First-principles data

| formula | space group | experimental value | method | average volume per atom [Å³/atom] |
|---|---|---|---|---|
| triclinic OsGa₁₅Se₄₀ | P1, no. 1 | - | r²SCAN+rVV10 | 26 |
| hexagonal Zn₆Ca₂Si₃ | P6̄2m, no. 189 | - | DFT (r2SCAN) | 18 |
| hexagonal NiZrGe | P6̄2m, no. 189 | - | DFT (r2SCAN) | 16 |
| perovskite KMgF3 | Pm-3m | volume 12.70 Å³/atom (diffraction) | DFT (r2SCAN) | 13 |
| tetragonal ordered Cd₀.₂₅Zn₀.₇₅Se | I4̄2m, no. 121 | - | DFT (r2SCAN) | 24 |
| monoclinic Al₃Mg₉Sr | C2/m, no. 12 | - | DFT (r2SCAN) | 23 |
| hexagonal Ta₉Ni₂S₆ | P6̄2m, no. 189 | - | r²SCAN+rVV10 | 18 |
| LiHf3N4 | I4/mmm | - | DFT (r2SCAN) | 11 |